{"formula": "RuIr₂CuAl₄", "sg": "P4mm", "xc": "HSE06 hybrid DFT", "remark": "doubtful: it includes the strain energy of another functional's geometry", "ΔHf [eV per atom]": -0.90}
{"formula": "Mg4ZnO5", "sg": "I4/mmm", "case": "at 6 GPa", "xc": "DFT (PBEsol)", "remark": "without LO-TO splitting", "maximum zone-center phonon frequency (no LO-TO splitting) [cm⁻¹]": 652}
{"formula": "AgZn₂AlTe₄", "sg": "I-42m", "xc": "HISS", "elastic tensor component C13 [GPa]": 40.93, "elastic tensor component C33 [GPa]": 69.91, "elastic tensor component C44 [GPa]": 30.54, "Poisson's ratio νH in the Hill approximation": 0.303, "longitudinal wave velocity of the polycrystalline aggregate [km s⁻¹]": 3.844, "isotropic aggregate VS [km s⁻¹]": 2.042}
{"formula": "tantalum tetratelluride (TaTe₄)", "sg": "P4/mcc", "case": "uniaxial strain ∥ [001]: +0.8%", "xc": "r2SCAN meta-GGA", "strain energy [meV per atom]": 0.601, "axial stress under uniaxial loading (tensile positive) [GPa]": 0.788}
{"formula": "MnIrCoGe", "sg": "F-43m", "case": "under 9 GPa", "xc": "DFT (PBEsol)", "average volume per atom [Å3/atom]": 12.3}
{"formula": "ZrRh3", "sg": "Pm-3m", "case": "on the lattice of TiRh3", "xc": "SCAN", "density of electronic states g(E) within roughly 0.2 eV on either side of the Fermi level [states/eV per atom]": 0.695, "mean magnitude of the group velocity on the Fermi surface [10⁵ m/s]": 5.274}
{"formula": "Zn3Sn", "sg": "R-3m", "xc": "r2SCAN meta-GGA", "D_calc [g/cm^3]": 7.116, "average nearest-neighbor distance ⟨dNN⟩ [Å]": 2.693, "cell length a [Å]": 3.208, "unit-cell parameter c [Å]": 24.73, "mean bond length between the Sn site and its 12 nearest neighbours [Å]": 3.073}
{"formula": "ordered Mg₀.₅Zn₀.₅S", "sg": "P-4m2", "xc": "HSE06 hybrid DFT", "calculated bandgap energy [eV]": 3.84}
{"formula": "LiHfPdGa", "sg": "F-43m", "xc": "PBEsol on HSE06 bands + spin-orbit coupling", "electron mobility (directional average, 300 K) [cm²/(V s)]": 56.37, "isotropically averaged hole mobility (T = 300 K) [cm²/(V s)]": 175.4}
{"formula": "Fe₉Zn₂Cd", "sg": "Cmmm", "xc": "DFT (PBEsol)", "remark": "doubtful", "D_calc [g/cm^3]": 8.980, "average nearest-neighbor distance ⟨dNN⟩ [Å]": 2.422, "cell length a [Å]": 3.552, "lattice constant b [Å]": 10.66, "unit-cell parameter c [Å]": 7.286, "average distance from Zn to its 12 nearest neighbors [Å]": 2.611}
{"formula": "Ba₂RuTlO₆", "sg": "Fm-3m", "xc": "HSE06 hybrid DFT", "remark": "not the ground state", "ΔHf [eV per atom]": -1.71}
{"formula": "Ca3PdAl3Ge2", "sg": "P-62m", "xc": "r2SCAN meta-GGA", "cell length a [Å]": 6.964, "unit-cell parameter c [Å]": 4.370, "D_calc [g/cm^3]": 4.097, "average nearest-neighbor distance ⟨dNN⟩ [Å]": 2.803}
{"formula": "HfSnO₄", "sg": "Pmn2₁", "xc": "r2SCAN meta-GGA", "softest optical mode frequency at q = 0 (negative if unstable) [cm⁻¹]": 89.47, "mean high-frequency relative permittivity": 5.409, "mean long-wavelength refractive index": 2.326}
{"formula": "CsAlTe₂", "sg": "C2/c", "xc": "PET-OMat-S (machine-learned potential)", "Debye temperature from elastic constants [K]": 98.78}
{"formula": "InAl₃N₃P", "sg": "Amm2", "case": "using the GaAl₃N₃P cell parameters", "xc": "DFT (PBEsol)", "density of electronic states g(E) within roughly 0.2 eV on either side of the Fermi level [states/eV per atom]": 0.097}
{"formula": "Ba2N2Br", "sg": "C2/c", "case": "-2.4% uniaxial strain along [100], other dimensions held", "xc": "r2SCAN meta-GGA", "average nearest-neighbor distance ⟨dNN⟩ [Å]": 2.201, "shortest Br nearest-neighbour distance [Å]": 3.362, "first-shell Br bond distance (max.) [Å]": 3.403}
{"formula": "zinc diphosphide (ZnP₂)", "sg": "Pna2₁", "lab value": "ZnP2 (P43212): smallest direct gap 2.46 eV (at an unstated temperature)", "xc": "HSE06 hybrid DFT", "calculated minimum direct energy gap [eV]": 2.580}
{"formula": "CsRbKBi", "sg": "F-43m", "xc": "DFT (PBEsol)", "Poisson's ratio νH in the Hill approximation": 0.246, "longitudinal wave velocity of the polycrystalline aggregate [km s⁻¹]": 2.191, "isotropic aggregate VS [km s⁻¹]": 1.272, "Debye temperature from elastic constants [K]": 119.9}
{"formula": "CaGaAlS₄", "sg": "P4/nbm", "case": "using the SrGaAlS₄ cell parameters", "xc": "vdW-DF3-opt1", "calculated bandgap energy [eV]": 2.26}
{"formula": "Ir₅Rh₃", "sg": "P4/mmm", "xc": "SevenNet-l3i5 (machine-learned potential)", "ΔHf [eV per atom]": -0.02}
{"formula": "AlSiTe₃", "sg": "C2/m", "xc": "HSE06 hybrid DFT", "calculated minimum direct energy gap [eV]": 1.795}
{"formula": "ordered Ga₀.₆Al₀.₄P₀.₄Sb₀.₆", "sg": "R3m", "case": "+4.5% shear, axes [11-20] and [1-100]", "xc": "r2SCAN meta-GGA", "strain energy [meV per atom]": 6.998, "shear stress component [GPa]": 1.967}
{"formula": "FePb₂", "sg": "I4/mcm", "xc": "HSE06 hybrid DFT", "calculated bandgap energy [eV]": 0.00}
{"formula": "Rh₃NiGa₂", "sg": "Cmmm", "xc": "r2SCAN meta-GGA", "D_calc [g/cm^3]": 10.66, "average nearest-neighbor distance ⟨dNN⟩ [Å]": 2.553, "cell length a [Å]": 4.188, "lattice constant b [Å]": 12.61, "unit-cell parameter c [Å]": 2.990, "mean bond length between the Ni site and its 12 nearest neighbours [Å]": 2.697}